[B1WC] tin dioxide (Cc): calculated lowest direct band-gap energy E_dir = 3.901 eV [observed: SnO2 (P42/mnm): band gap = 3.3 eV (powder, diffuse-reflectance absorption edge)]
[PBEsol] In2SnSTe2 (P3m1), using the In2GeSTe2 cell parameters: electronic density of states near the Fermi level (within about 0.2 eV) = 0.503 states/eV per atom
[SevenNet-l3i5 (machine-learned potential)] Zr4V2C3 (P31m) (remark: doubtful: the cell is unstable against strain in DFT): c44 = 39.98 GPa, polycrystalline Poisson's ratio ν (Hill average) = 0.315, aggregate compressional wave velocity V_P = 5.867 km s⁻¹, transverse wave speed c_T in a polycrystalline solid = 3.046 km s⁻¹, Debye temperature from elastic constants = 408.5 K
[LDA] Tl2ICl (Amm2): volume per atom = 31.6 Å³/atom